B2 MgY [Pm-3m]
functional: DFT-PBEsol
volume: 26.5 Å^3/atom
expt.: volume = 27.37 Å³/atom (diffraction)

YOBr [P4/nmm]
functional: DFT-PBEsol
volume: 20.3 Å^3/atom

Hf2Ge [I4/mcm]
functional: hybrid DFT (HSE06)
volume: 19.3 Å^3/atom

aluminum gallium nitride (Al$_{4}$GaN$_{5}$) [Immm]
functional: DFT-PBEsol
volume: 8.5 Å^3/atom

Ti$_{3}$Pt$_{2}$NiGa$_{3}$ intermetallic [P$\bar{6}$2m]
functional: DFT-PBEsol
volume: 14.5 Å^3/atom

Mg$_{4}$STe$_{3}$ [R3m]
functional: PET-OMat-S (machine-learned potential)
volume: 31.4 Å^3/atom

Cs$_{2}$Cd$_{2}$SSe$_{2}$ [C2/m]
functional: optB88-vdW
volume: 33.7 Å^3/atom

L12 FePd$_{3}$ [Pm$\bar{3}$m], +1.5% equibiaxial strain in (110)
functional: MEAM (force field)
volume: 14.4 Å^3/atom

indium manganese vanadium bromide (InMnVBr$_{6}$) [P312]
functional: DFT (r2SCAN)
volume: 28.9 Å^3/atom

tin germanide (Sn$_{3}$Ge$_{2}$) [R3m]
functional: optB88-vdW
volume: 31.5 Å^3/atom

Pt$_{3}$Al intermetallic [R$\bar{3}$m]
functional: HSE12s
volume: 14.5 Å^3/atom

calcite CaCO$_{3}$
functional: DFT (LDA)
volume: 11.6 Å^3/atom
expt.: volume = 12.25 Å³/atom (diffraction)